Compound	Symmetry	System	experiment	Functional	Remark	Calculated band gap [eV]
3R-zirconium dichloride	R3m	-	-	DFT-HSE06	-	1.39
ordered K0.5Na0.5ZnSb	P-3m1	-	-	DFT-HSE06	-	1.43
TaVO4	P21/c	-	-	r²SCAN+rVV10	-	0.44
LiPt3O4	Pm-3n	-	-	DFT-PBE	-	0.00
AgPtF6	Cmcm	-	-	DFT-r2SCAN	-	0.08
Ba2H3I	P-3m1	-	-	HSEsol	-	2.91
CeFeSi	P4/nmm	nonmagnetic calculation	-	DFT-r2SCAN	-	0.00
calcium carbonate	Pnma	-	-	DFT-HSE06	-	6.90
In2BrCl	Amm2	-	-	DD-RSH-CAM with spin-orbit coupling	-	1.38
Li2SrCa2O4	R-3m	-	-	an optimally tuned hybrid with spin-orbit coupling	-	6.23
NaTaB2O6	Pmn21	-	-	DFT-HSE06	-	5.48
Na3HoCl6	P21/c	-	-	DFT-HSE06	4f levels left out	6.81
Cr3Ru5As4	Pm	-	-	DFT-PBE	-	0.00
Ba2FeUO6	Fm-3m	-	-	r²SCAN+U	-	1.81
BaCoMnOSe2	P21/m	-	-	DFT-HSE06	-	2.93
NaGaSe2S2	P1	-	-	DD-r²SCANH with spin-orbit coupling	-	2.49
CsRaF3	R3c	-	-	DFT-HSE06	-	7.08
LiVS2	P-3m1	-	-	r²SCAN+rVV10	-	0.00
BaBiO2Cl	Cmcm	-	band gap 3.71 eV (powder, UV-vis diffuse reflectance)	HSE06+D3	-	4.42
SrMnO3	Pm-3m	-	SrMnO3 (4H hexagonal perovskite, P63/mmc): band gap 2.5 eV (film, UV-Vis transmission)	r²SCAN+U	-	0.83
AcAuSn	F-43m	-	-	DFT-HSE06	-	0.00
HfAsTe	Immm	-	-	DFT-HSE06	-	0.00
cobalt monoxide	Pm-3n	-	-	r²SCAN+U	-	1.63
NaLuHgF6	P3	-	-	PBE0	-	6.07
LuAgAu2O4	P-1	-	-	DFT-HSE06	-	1.93
Rb2TlInBr6	Fm-3m	-	-	DFT-HSE06	-	2.21
HgGeF6	R-3	-	-	DFT-HSE06	-	4.91
beryllium chloride	I-43m	-	-	DFT-r2SCAN	-	7.63
Ca5Ni2B4N6	C2	-	-	DFT-PBE	-	0.00
RbF2	I4/mmm	-	-	DFT-r2SCAN	-	1.91
CsSbS2	C2/c	-	-	DD-r²SCANH with spin-orbit coupling	-	3.26
Zr3Pt4Sb4	P-43m	-	-	DFT-HSE06	-	1.58